crystal  space group  case  method  remark  volume [A^3/atom]  expt.
monoclinic Cu2Fe2Co  P2/m  -  r2SCAN  -  11.6  -
orthorhombic sulfur(IV) oxide (SO2)  P2_12_12_1  -  PET-MAD-S 1.6+D3(BJ) (machine-learned potential)  -  17.4  SO2 (Aea2): volume = 18.45 Å³/atom (143 K, diffraction)
Cd2HgZnTe4  P-4m2  -  Stillinger-Weber (force field)  -  32.4  -
Cd2Zn2Se3Te  C2  -  PBE0  -  27.3  -
tetragonal LuCaS2  P4/mmm  -  PET-MAD-S 1.6 (machine-learned potential)  -  21.0  -
triclinic Bi4Al2Ga3Sb  P1  -  LDA  -  30.1  -
GaB3AsBi3  Cm  -  HSE06  -  20.8  -
rhombohedral Ti2LiIO6  R3  -  PBEsol  -  11.1  -
ScRhAu2  P4/mmm  -3% uniaxial strain along [110]  LDA  -  15.6  -
Zn3SnTe4  I-42m  -  LDA  -  30.2  -
rhombohedral As2S2Te  R3m  -  vdW-DF2  -  26.1  -
ZrAu6Al  P4/mmm  -  MACE-MPA-0 (machine-learned potential)  -  18.1  -
monoclinic La2Ba2Te3S  Cm  -  PBEsol  -  34.0  -
trigonal Cd2Pt3  P-3m1  -  PBEsol  -  16.3  -
2H-zinc(II) selenide  -  -  r2SCAN  -  22.8  volume = 22.39 Å³/atom (diffraction)
Mg4YSc3Ir2  Amm2  -0.75% biaxial strain in the (010) plane  HSE06  -  21.5  -
hexagonal Al6TiZr  P-6m2  -  r2SCAN  -  16.4  -
orthorhombic Al2AgRu2Ti  Cmmm  -  PET-OMAD-S (machine-learned potential)  -  14.1  -
rhombohedral Mg3Ba3SbAs2H3  R3  -  PBEsol  -  22.5  -
hexagonal InTlThF6  P-6  under biaxial strain of +3% in the (0001) plane  HSE06  -  18.8  -
Cu3AuAg  C2/c  -  r2SCAN  -  14.0  -
tetragonal Mn2BaSbAs  I4mm  -  PET-OMat-S (machine-learned potential)  not the ground state  22.2  -
trigonal Ba3OTe2  P-3m1  -  HSE06  -  34.6  -
rhombohedral barium titanium oxide  -  uniaxial strain ε = +2.25% along [11-20]  SevenNet-l3i5 (machine-learned potential)  -  13.7  unstrained BaTiO3 (R3m): volume = 12.83 Å³/atom (diffraction)
rhombohedral Zn5Ni  R32  -  N12  -  13.2  -
tetragonal Al2TeSe4  I4/m  uniaxial strain ε = -1% along [110]  PBEsol+D3(BJ)  -  23.1  -
Sc3C2  P-3m1  at 10 GPa  r2SCAN  -  13.8  -
M-type lutetium orthotantalate  -  under biaxial strain of -2.4% in the (001) plane  r2SCAN+SOC  -  11.5  unstrained LuTaO4 (P2/c): volume = 11.92 Å³/atom (diffraction)
orthorhombic V2Hf2N3  Imm2  -  r2SCAN  -  11.5  -
cubic Tl4SbBi3  P-43m  -  r2SCAN  -  40.2  -
tetragonal Ga2ZrSi  P4/mmm  -  MS-B86bl  -  16.8  -
orthorhombic Hg3CdSTe3  Amm2  under biaxial strain of +0.8% in the (001) plane  HISS  -  32.3  -